Calculated properties

## langasite-type La3Ga5SnO14, -3% (0001) biaxial strain
r2SCAN meta-GGA results
strain energy Es: 17.80 meV/atom
average in-plane normal stress (+ tensile, − compressive): -7.098 GPa

## Hf4CO (#65)
HSE06 hybrid DFT results
DOS near EF (about ±0.4 eV): 0.331 states/eV per atom

## TiVPb2S8 (#164)
HSE06+D3(BJ) results
remark: doubtful: it includes the strain energy of another functional's geometry
ΔEf: -0.6 eV per atom

## CaPtGa6 (#123), +0.5% (001) biaxial strain
r2SCAN meta-GGA results
DOS near EF (about ±0.2 eV): 0.257 states/eV per atom

## C15 ScAl2 (#227)
HSE06 hybrid DFT results
DOS near EF (about ±0.2 eV): 0.469 states/eV per atom

## KN3 (R-3m)
GGA-PBEsol results
C13: 16.29 GPa
C33: 50.54 GPa
C44: 2.94 GPa
ν (Hill average): 0.380
longitudinal sound velocity vl (polycrystalline): 3.827 km/s
polycrystalline transverse sound velocity: 1.682 km/s

## HfCuZn (P-62m)
SevenNet-0 (machine-learned potential) results
B0: 138 GPa

## MgPb3S4 (#166)
BEEF-vdW results
remark: doubtful: it includes the strain energy of another functional's geometry
ΔEf: -0.8 eV per atom

## In4GaPSb4 (#160)
LAK results
DOS near EF (about ±0.2 eV): 0.061 states/eV per atom

## Mn5Ni (#194)
GGA-PBEsol results
cell volume per atom: 11 Å³/atom

## Ge8H19AlCl2N2 (P21)
rVV10 results
remark: without LO-TO splitting
highest phonon wavenumber at q = 0 (without LO–TO splitting): 2118 cm⁻¹

## aluminum tetraoxycarbide (Al4CO4) (#36), +2.25% [010]/[100] shear strain
r2SCAN meta-GGA results
median energy of optical transitions: 9.774 eV
strain energy Es: 1.262 meV/atom
shear component of the stress tensor: 1.499 GPa

## TiTaIrCo5 (#25)
GGA-PBEsol results
lowest zone-center optical phonon frequency (negative if imaginary): 123.8 cm⁻¹

## Mg4Ta2Pd3Pt3 (P4/mmm)
r2SCAN+rVV10 results
cell volume per atom: 16 Å³/atom

## Pb3NiN2O (#123)
DFT-LDA results
remark: doubtful: it includes the strain energy of another functional's geometry
ΔEf: -0.1 eV per atom

## NaLa2TlSe3S (#1)
r2SCAN meta-GGA results
orientationally averaged effective hole mass (harmonic average): 0.383 m₀
relative energy E_rel (reference: Pm ordering): 4.050 meV/atom

## Fe2Co3Pt (#164), -2.4% [0001] uniaxial strain
GGA-PBEsol results
average transverse strain: 0.521 %

## Sc2SiSe (#166)
MS-PBEl results
calculated band gap Eg: 0.0 eV

## SrGa6 (P4/mmm)
GGA-PBEsol results
ΔEf: -0.3 eV per atom

## NiPt (Pmma)
r2SCAN meta-GGA results
magnetic moment: 0.7 Bohr magnetons per atom
measured: Ni0.5Pt0.5 (alloy, Fm-3m): saturation moment per atom = 0.22 μB (average moment per atom)

## In3Ga5Sb5As3 (#25)
r2SCAN meta-GGA results
ΔEf: -0.3 eV per atom

## strontium sulfite (SrSO3) (#11)
r2SCAN meta-GGA results
ΔEf: -2.4 eV per atom
measured: SrSO3 (phase not stated): formation enthalpy = -1177 kJ/mol (298 K)

## LaInSe3 (#160)
PET-OMAD-S+D3(BJ) (machine-learned potential) results
C44: 7.14 GPa
ν (Hill average): 0.393

## D022 VAl3 (I4/mmm)
r2SCAN-L results
R(589 nm): 55.83 %
refractive index at 589 nm: 5.336
extinction coefficient at 589 nm: 2.859
refractive index at 193 nm: 0.938
extinction coefficient at 193 nm: 3.129